Within PBEsol, a substitutional phosphorus impurity at the carbon site in Sc₈C₃Se₃O (R-3m) (1 in 6) is found to have a D(E) averaged from about 0.4 eV below to about 0.4 eV above EF of 0.416 states/eV per atom.
A substitutional strontium impurity at the barium site (site 1 of 2) in Ba₃Hf₂InO₉ (P-3m1) (1 in 6) was studied in PBEsol, where its D(E) averaged from about 0.4 eV below to about 0.4 eV above EF equals 0.754 states/eV per atom.
A substitutional zirconium impurity at the titanium site in TiCuSn₄ (P4/mcc) (1 in 4) was studied in SOGGA (remark: doubtful: it includes the strain energy of another functional's geometry), where its energy of substitution equals 0.08 eV.
Within r2SCAN+rVV10, a substitutional iron impurity at the titanium site (12-fold site) in Ti₅Se₄ (I4/m) (1 in 15) is found to have a D(E) averaged from about 0.4 eV below to about 0.4 eV above EF of 0.653 states/eV per atom, a spin polarisation near the Fermi level of -0.83 %, a total magnetization of the cell of 1.81 μB and a maximum local spin moment of 2.614 μB.
Pb₂Cd₆Se₄Te₃S (Fmm2) was studied in r2SCAN, where its average volume per atom equals 33.2 Å³/atom.
Within r2SCAN, Hg substituting for Au in Mg5AuZn2 (I4/mcm) (12.5% Hg) is found to have an a of 6.996 Å, a length of lattice vector c of 12.49 Å, a ⟨d⟩ from the doped site to its 10 NNs of 3.005 Å and a per-atom volume change ΔV/V0 of 0.522 %.
Within PBEsol+DMFT, a 2D sheet of HfNb₂Se₆ (C2/m) (1 layer) is found to have a max. long-lived d moment (PM state) of 0.252 μB, a maximum instantaneous local moment of a d shell of 1.714 μB and a quasiparticle mass enhancement factor m*/mb of 1.155.
Within HSE06, a substitutional chlorine impurity at the selenium site (site 1 of 2) in ordered HgS₀.₂₅Se₀.₇₅ (Pmn2₁) (1 in 12) is found to have a calculated highest occupied to lowest unoccupied eigenvalue gap of 0.000 eV.
The (11-20) surface of AlBN₂ (R3m) (7.1 Å film) was studied in sX-LDA, where its valence band maximum below the vacuum level equals 5.67 eV.
Within GAM, the (101) surface of Mg4ZrAg5 (P4/mmm) (12.4 Å film) (remark: doubtful: it includes the strain energy of another functional's geometry) is found to have an E_surf of 1.22 J m⁻².
Within r2SCAN, the (11-20) surface of Sc₄C₂SSe (P-6m2) (3.4 Å film) is found to have an EA of 2.79 eV.
stishovite (SiO2) (P42/mnm) was studied in GW (G₀W₀@r2SCAN), where its calculated maximum gap around the Fermi energy equals 8.680 eV and its calculated highest occupied to lowest unoccupied eigenvalue gap equals 8.680 eV. As measured, it has an optical gap of 8.75 eV (single crystal, 290 K, optical absorption threshold).
Within HSE06, Zr4CoCu3 (Pmm2) is found to have a D(E) averaged from about 0.4 eV below to about 0.4 eV above EF of 0.731 states/eV per atom.
A 2D sheet of ordered Zr₀.₇₅Ti₀.₂₅Se₂ (R-3m) (2 layers) was studied in HISS (remark: doubtful: this k-mesh is coarse for a metal), where its valence band maximum below the vacuum level equals 6.30 eV.
The (100) surface of Sc6RuCo (I4/mmm) (11.1 Å film) was studied in PBEsol, where its D(E) averaged from about 0.2 eV below to about 0.2 eV above EF equals 1.335 states/eV per atom, its spin polarisation near the Fermi level equals 12.35 % and its maximum local spin moment equals 0.379 μB.
Within SevenNet-l3i5 (machine-learned potential), Pb₄Cd₃Te₃Se₄ (Cm) is found to have a formation energy per atom of -0.45 eV/atom.
Within HSE06, the (101) surface of CaIr₂Zn₄ (I4/mmm) (4.1 Å film) is found to have a D(E) averaged from about 0.2 eV below to about 0.2 eV above EF of 0.324 states/eV per atom.
Within HSE06, the (10-11) surface of Ni₂AgSn₄ (R-3m) (10.9 Å film) is found to have a calculated band gap Eg of 0.00 eV.
A neutral arsenic vacancy (site 1 of 6) in In₆GaPAs₆ (Imm2) (28-atom cell, from the pure elements) was studied in r2SCAN+SOC (remark: doubtful: it includes the strain energy of another functional's geometry), where its ΔEf equals 2.69 eV.
FeRhPdZn (F-43m) was studied in HISS, where its total magnetic moment per atom equals 1.22 Bohr magnetons per atom.
Within MS-B86bl, TaVMo₈Si₆ (C2) is found to have a D(E) averaged from about 0.4 eV below to about 0.4 eV above EF of 0.621 states/eV per atom.
Within r2SCAN, a neutral Sn interstitial in Pb5SnS6 (C2/m) (36-atom cell, from the pure elements) is found to have a ΔEf of 2.51 eV.
A neutral tin-on-sodium antisite defect in sodium hexafluorostannate (P-31m) (27-atom cell) was studied in HSE06, where its calculated maximum gap around the Fermi energy equals 4.362 eV and its calculated highest occupied to lowest unoccupied eigenvalue gap equals 0.000 eV.
Within r2SCAN, a substitutional aluminum impurity at the tin site in 312 MAX phase Hf₃C₂Sn (1 in 6) is found to have a D(E) averaged from about 0.4 eV below to about 0.4 eV above EF of 0.231 states/eV per atom.
Within PBEsol, PbCd₃SSe₃ (Pmm2) is found to have a hole effective mass (harmonic mean over directions) of 0.836 m₀.
The (100) surface of thallium(III) fluoride (Pnma) (8.8 Å film) was studied in HSEsol, where its EA equals 7.01 eV.
Within r2SCAN, a neutral oxygen vacancy (site 3 of 4) in CsLiCd₃O₄ (Cm) (27-atom cell, from the pure elements) is found to have a ΔEf of 3.28 eV.
BaSrCu₃O₅ (Amm2) was studied in PBEsol+DMFT, where its max. long-lived d moment (PM state) equals 0.382 μB, its maximum instantaneous local moment of a d shell equals 0.914 μB and its quasiparticle mass enhancement factor m*/mb equals 3.207.
The (100) surface of LaPdGeN (P4/nmm) (3.9 Å film) was studied in r2SCAN+SOC (remark: doubtful), where its D(E) averaged from about 0.2 eV below to about 0.2 eV above EF equals 0.344 states/eV per atom.
CrMnSb2O8 (Cmmm) was studied in HSE06 (remark: not the ground state), where its maximum local spin moment equals 3.543 μB.
Within r2SCAN, a neutral Mo vacancy (site 3 of 5) in WMo5Ir4Pt2 (Pmm2) (48-atom cell) is found to have a mean radial shift ⟨Δr⟩ of the defect's first neighbours (negative if inward) of -0.018 Å and a maximum host-atom displacement Δr_max of 0.077 Å.
Within SCAN+rVV10, a substitutional silicon impurity at the gallium site in Ba₂GaSn₆ (Fm-3m) (1 in 4) (remark: doubtful: it includes the strain energy of another functional's geometry) is found to have an energy of substitution of 1.03 eV.